First-principles data

GaAlO3 (space group R3c), Ti substituting for Ga, 1 in 8; DFT-PBE; energy of substitution -1.8 eV
CdZnCl4 (space group C2/m), sheet, 1 layer; DFT (LDA); EA 4.2 eV
(010)-oriented TaNb2N3 surface (space group Amm2, No. 38), t_film = 5.9 Å; DFT-PBEsol; mean density of states in a window of roughly ±0.2 eV centred on EF 0.578 states/eV per atom
PdAl, (001) film, about 7 Å thick; RPBE; work function Φ 4.2 eV
(110)-oriented ordered Hf0.5Ti0.5GeSi surface (space group F222, No. 22), t_film = 8.7 Å; DFT-PBEsol; mean density of states in a window of roughly ±0.2 eV centred on EF 0.545 states/eV per atom
perovskite-type LaRh3B; RPBE (remark: doubtful); mean density of states in a window of roughly ±0.4 eV centred on EF 0.543 states/eV per atom
Al2Ge2O7 (space group C2/c), (001) surface, 4.6 Å film; DFT-PBE; ionisation energy 6.6 eV
FeCo2 (space group P-6m2), (11-20) surface, 4.9 Å film; DFT (LDA); net magnetic moment μ 2.0 μB per atom
LiZnP, (110)-oriented slab, film thickness ~8 Å; DFT-r2SCAN; calculated minimum direct band gap 1.952 eV
geikielite (MgTiO3); MACE-MPA-0 (machine-learned potential); volume 11 Å3/atom [lab value: volume = 10.25 Å³/atom (diffraction)]
β-MoSi2; DFT-PBE; cell length a 4.618 Å; unit cell dimension c 6.613 Å [lab value: a = 4.596, c = 6.55 Å (β, CrSi2 type)]
Ti2TaNbC4 (space group Cm); PET-OMAD-S (machine-learned potential); volume 10 Å3/atom
ordered Ge2.5Si0.5N4 (space group I-4, No. 82), substitutional antimony on the germanium site (site 2 of 2), 1/10 substitution; DFT-PBE (remark: doubtful); net μ_spin per cell 0.407 Bohr magnetons; maximum local spin moment 0.066 Bohr magnetons
In2AlGaN4 (space group Pm), neutral In interstitial, 32-atom cell, from the pure elements; DFT-PBE (remark: doubtful: it includes the strain energy of another functional's geometry); formation enthalpy 9.2 eV
MgZn2HgSe4 (space group Pmm2), S substituting for Se (next to 2 Hg and 2 Zn), 1 in 16; PET-OMat-S (machine-learned potential); energy of substitution 0.0 eV
alpha-TiCl3, neutral hydrogen interstitial, cell size N_atoms = 32; DFT-r2SCAN; mean density of states in a window of roughly ±0.4 eV centred on EF 0.332 states/eV per atom; spin polarization ratio near the Fermi energy 97.69 %; net μ_spin per cell 7 Bohr magnetons; maximum local spin moment 0.758 Bohr magnetons